DFT results

According to r²SCAN, perovskite potassium zinc fluoride in Pm3̄m has a formation energy of -2.85 eV per atom.
At the r²SCAN level, cubic ZrAl₆ in Fm3̄m shows a density of 3.231 g/cm³, a mean distance to the nearest neighbour of 2.844 Å, a lattice constant a of 8.043 Å and a mean distance from the Al site to its 10 nearest neighbours of 2.844 Å.
According to r²SCAN, orthorhombic CdAg₃ in Pnma has a density of states within about 0.4 eV of the Fermi level of 0.270 states/eV per atom and an energy relative to the Pm-3m structure of 8.86 meV/atom.
At the PET-OMat-S (machine-learned potential) level, tetragonal Ta₂PtSiGe in I4/m (remark: without LO-TO splitting) shows a highest zone-center phonon frequency of 422 cm⁻¹.
At the GGA-PBEsol level, tetragonal HfRhIn₅ in P4/mmm (at 1 gigapascals) shows a density of states within about 0.2 eV of the Fermi level of 0.411 states/eV per atom.
At the r²SCAN level, MgZrPd2 in Cmmm (+4.5% biaxial strain in the (100) plane, other dimensions held) shows a density of states within about 0.2 eV of the Fermi level of 0.641 states/eV per atom, an energy relative to the unstrained cell of 40.56 meV/atom and a mean in-plane stress, positive in tension of 7.964 GPa.
According to r2SCAN+rVV10, Bi3SbTe6 in R-3m (R-3m order with 0% unlike pairs) has an energy relative to the R3m order of -0.606 meV/atom.
At the MACE-MPA-0 (machine-learned potential) level, Ba2SrRuS6 in R-3 shows a formation energy of -1.12 eV per atom.
At the vdW-DF2 level, tetragonal Zr₂PtNi₃Si₄ in P4̄m2 shows a density of states within about 0.2 eV of the Fermi level of 0.490 states/eV per atom.
According to r²SCAN, tetragonal Ti₄Pt₅Pd in P4/mmm has a density of 13.87 g/cm³, a mean distance to the nearest neighbour of 2.743 Å, a lattice constant a of 2.805 Å, a lattice constant c of 19.37 Å and a mean distance from the Ti site to its 12 nearest neighbours of 2.771 Å.
According to r²SCAN, hexagonal TaRh₃ in P6₃/mmc (using the TaCo₃ cell parameters) has an elastic constant C33 of 1225 GPa, an elastic constant C44 of 252.2 GPa, a Poisson's ratio (Hill average) of 0.318, a longitudinal speed of sound in a polycrystal of 7.895 km/s, a transverse speed of sound in a polycrystal of 4.077 km/s and an elastic Debye temperature of 599.5 K.
According to r²SCAN, Na2O in Fd-3m (+1% biaxial strain in the (111) plane) has a computed smallest direct gap of 1.507 eV.
According to r²SCAN, monoclinic ordered W₀.₆Mo₀.₄N in Cm (biaxial ε∥ = -1%, (001) plane) has a volume of 10.1 Å³ per atom.
At the GGA-PBEsol level, rhombohedral LiLaO₂ in R3̄m shows a density of 5.268 g/cm³, a mean distance to the nearest neighbour of 2.417 Å, a lattice constant a of 3.608 Å, a lattice constant c of 14.91 Å and a mean distance from the O site to its 6 nearest neighbours of 2.426 Å.
According to rVV10, rhombohedral CS₁₄ in R3̄m (at 1 gigapascals) has a volume of 23.9 Å³ per atom. In experiments on CS14 (R-3m) at ambient pressure, the volume is 25.30 Å³/atom (diffraction).
At the HSE level, trigonal La₃BiSe₂ in P3̄m1 (at 1 gigapascals) shows a density of states within about 0.2 eV of the Fermi level of 0.358 states/eV per atom.
At the HSE level, NaNbS2 in P-6m2 (-1% biaxial strain in the (0001) plane) shows a lattice constant a of 3.351 Å, a lattice constant c of 7.187 Å, a density of 4.277 g/cm³, a mean distance to the nearest neighbour of 2.565 Å, a shortest distance from S to its first shell of neighbours of 2.483 Å and a longest distance from S to its first shell of neighbours of 2.483 Å.
According to r²SCAN, orthorhombic Ga₅AlN₆ in Pmm2 has a computed band gap of 2.45 eV.
At the HSE06+D3 level, triclinic C₁₀H₁₀O₄Te₂ in P1̄ shows a computed band gap of 3.44 eV.
According to HSE, rock-salt HgTe in Fm-3m (at 2 GPa) has a density of states within about 0.2 eV of the Fermi level of 0.456 states/eV per atom and a mean Fermi velocity of 9.432 10⁵ m/s.
According to GGA-PBEsol, tetragonal lithium orthothiostannate (Li₄SnS₄) in I4̄2m has a static dielectric constant of 9.1.
At the AM05 level, CdLa2MnO6 in R3 (R3 order with 57% unlike pairs) (remark: doubtful: it includes the strain energy of another functional's geometry) shows an energy relative to the R-3 order of 66.30 meV/atom.
According to optPBE-vdW, monoclinic MoFe₃B₄ in Pm has a density of states within about 0.4 eV of the Fermi level of 0.707 states/eV per atom, a spin polarisation near the Fermi level of -41.30 % and a largest spin moment on one atom of 1.867 μB.
According to GGA-PBEsol, Mo3PtB4 in Pmmm (+0.5% uniaxial strain along [100]) has a reflectance at 589 nm of 58.89 %, a refractive index at 589 nm of 3.113, an extinction coefficient at 589 nm of 3.657, a refractive index at 193 nm of 1.985 and an extinction coefficient at 193 nm of 2.175.